Compound  Symmetry  System  Method  Remark  Result  measured
Au  -  (311) film, about 9 Å thick  r2SCAN  -  average DOS within approximately ±0.2 eV of the Fermi level 0.302 states/eV per atom  -
Ta2Nb2AsP3  Cm  -  PET-OMat-S (machine-learned potential)  -  GH 106.9 GPa; E_VRH 270.6 GPa; Poisson's ratio from the Hill-averaged bulk and shear moduli 0.266  -
Bi2NbVO8  I-4m2, tetragonal  -  LAK  -  harmonic mean of the directional hole effective masses 0.789 mₑ; formation energy referenced to the I41/amd phases of BiVO4 and BiNbO4 2.142 meV/atom  -
NiAs-type AuSn  -  (10-10) slab, thickness t = 3.8 Å  PET-MAD-S 1.6 (machine-learned potential)  -  surface energy γ 0.56 J/m²  -
double perovskite LiLa2TaO6  -  (010) slab, thickness t = 8.6 Å  PBEsol  -  surface energy γ 1.09 J/m²  -
ordered In0.5Ga0.5As0.5Sb0.5  Pmm2, orthorhombic  (100) slab, thickness t = 10.9 Å  PBE  -  electron affinity 4.12 eV  -
TiTaV2O8  P2/m, monoclinic  -  PBE  -  average DOS within approximately ±0.4 eV of the Fermi level 0.475 states/eV per atom; spin polarisation of the electronic states near the Fermi level 93.46 %; maximum spin magnetic moment on a single atom 1.177 Bohr magnetons  -
AlPb2NbO6  Pmm2  -  PBE  -  unit-cell edge length a 3.959 angstrom; length of lattice vector b 7.879 angstrom; c lattice constant 4.051 angstrom  -
alpha-Ga4GeO8  C2/m  -  r2SCAN  -  unit-cell edge length a 12.25 angstrom; length of lattice vector b 3.011 angstrom; c lattice constant 9.419 angstrom; angle between the a and c axes of the conventional cell 125.1 °  a = 12.169, b = 3.005, c = 9.414 Å (diffraction, on the paper's own axes)
Si3GeSn2  P3m1, trigonal  neutral missing Sn atom (site 2 of 2), 24-atom supercell, referenced to the pure elements  vdW-DF-cx  doubtful: it includes the strain energy of another functional's geometry  ΔEf -0.42 eV  -
ordered MgSe0.5S0.5  P4/mmm, tetragonal  -  PBE  -  volumetric mass density 3.425 g/cm3; average distance from each atom to its closest neighbor 2.683 angstrom; average distance from S to its 6 nearest neighbors 2.685 angstrom; average distance from Se to its 6 nearest neighbors 2.685 angstrom  -
MnPtAs  F-43m, cubic  -  PBEsol  -  atomic volume 17.3 A^3/atom  -
AlBAs2  P-4m2, tetragonal  -  r2SCAN  -  atomic volume 18.2 A^3/atom  -
Ti2CS  P63/mmc  (11-20) surface, 7.9 Å film  PBEsol  -  surface energy γ 2.55 J/m²  -
wurtzite aluminum monophosphide  P63mc, hexagonal  (10-10) slab, thickness t = 6.7 Å  r²SCAN+D4  -  surface energy γ 1.00 J/m²  -
Zn3GeO4  R3m, rhombohedral  (11-20) slab, thickness t = 5.1 Å  PBE  -  surface energy γ 0.43 J/m²  -
HfTiGe2Te8  -  sheet  PBE  -  E_f -0.41 eV atom⁻¹  -
tetragonal silicon(IV) sulfide  I-42d, tetragonal  neutral missing S atom, 24-atom simulation cell, Si-rich chemical potentials  PBE  -  ΔEf 1.24 eV  -
BiSbSeTe2  R3m, rhombohedral  nanosheet, 2-layer  PBE+D3(BJ)  -  cleavage energy Ecl 0.49 J/m²  -
Al6Sb2PAs3  Cm  -  PBEsol  doubtful: it includes the strain energy of another functional's geometry  E_f -0.34 eV atom⁻¹  -
ordered Zr0.5Ti0.5Si  Pmn21, orthorhombic  -  optB88-vdW  -  average DOS within approximately ±0.2 eV of the Fermi level 0.303 states/eV per atom  -
In2S3 (diindium trisulfide)  R-3c, rhombohedral  -  PBE  -  calculated band-gap energy 0.23 eV  In2S3 (β, I41/amd): band gap = 2.0 eV (direct)
Ag (metallic silver)  -  slab cut parallel to the (0001) plane, ca. 7 Å thick  PBE  doubtful  average DOS within approximately ±0.2 eV of the Fermi level 0.305 states/eV per atom  -
ordered Cd0.5Hg0.5S  P3m1, trigonal  (11-20) slab, thickness t = 8.3 Å  PW91  -  electron affinity 4.52 eV  -